| formula | symmetry | case | functional | calculated energy band gap [eV] | measured |
|---|---|---|---|---|---|
| ordered Ge₀.₂₅Si₀.₇₅O₂ | P312 | P312 order with 38% unlike pairs | HSE06@PBE | 6.35 | - |
| TaNbO4 | Pmmm | -2.4% uniaxial strain along [010] | r2SCAN meta-GGA | 0.00 | - |
| Ga₆InAlN₈ | P4̄2m | +1% biaxial strain in the (001) plane | HSE06@PBE | 2.73 | - |
| Tl3AsSe3 | R3m | on the lattice of Tl3AsS3 | HSE06 hybrid DFT | 0.85 | unstrained Tl3AsSe3 (R3m): band gap 1.3 eV |
| ordered Cu₂S₀.₅Se₀.₅ | Amm2 | - | PBEsol+D3(BJ) | 0.36 | - |
| LiNiAl₂ | Fm3̄m | at 4 GPa | DFT (PBE) | 0.00 | - |
| Cs₅RbI₆ | P2/m | - | GW (G0W0@PBE) | 5.62 | - |
| GeSb₂Se₂Te₂ | - | two-dimensional structure | LDA (VWN) | 0.43 | - |
| Bi₂TaPO₈ | Cm | - | HSE06+D3(BJ) | 4.15 | - |
| AuGa₃ | Pm3̄n | at 5 GPa | r2SCAN meta-GGA | 0.00 | - |
| zinc-blende AlAs | F-43m | +0.8% biaxial strain in the (110) plane | RPBE | 1.61 | unstrained AlAs (F-43m): band gap 2.2 eV (0 K) |
| Na₂H₈AsPO₁₀ | Pm | at 3 GPa | r2SCAN meta-GGA | 5.24 | - |
| KYS₂ | R3̄m | on the lattice of KBiS2 | HSE06@PBE | 3.61 | KYS2 (R-3m): band gap 4.01 eV (doped, band edge in photoluminescence excitation) |
| ordered Hf₀.₇₅Zr₀.₂₅O₂ | P1 | +2.25% shear strain between [010] and [001] | DFT (PBEsol) | 3.82 | - |
| CaMg₂As₂ | P3̄m1 | - | RPBE | 1.44 | - |
| Sr2SnTiO6 | Pmm2 | - | HSE06 hybrid DFT | 3.96 | - |
| Na₃ScF₆ | Fm3̄m | - | DFT (PBEsol) | 5.67 | - |
| In₃Al₂GaN₃As₃ | Cm | - | DFT (PBEsol) | 0.00 | - |
| Ba₂ZrTiO₆ | Amm2 | - | RPBE | 2.83 | Ba2ZrTiO6 (alloy, Pm-3m): band gap 3.3 eV (diffuse reflectance) |
| InSe | - | two-dimensional structure, +1% biaxial strain in its plane | PBE0@PBE | 2.52 | - |
| Ba4AlSn3 | Pmm2 | +3.6% biaxial strain in the (001) plane, other dimensions held | DFT (PBE) | 0.00 | - |
| WTeO₆ | R3̄ | - | GW (G0W0@PBE) | 2.89 | - |
| ScGaB2N4 | P-42m | -0.8% uniaxial strain along [110] | DFT (PBE) | 2.34 | - |
| SnSb₂Te₄ | - | two-dimensional structure, -0.8% biaxial strain in its plane | DFT (PBE) | 0.64 | - |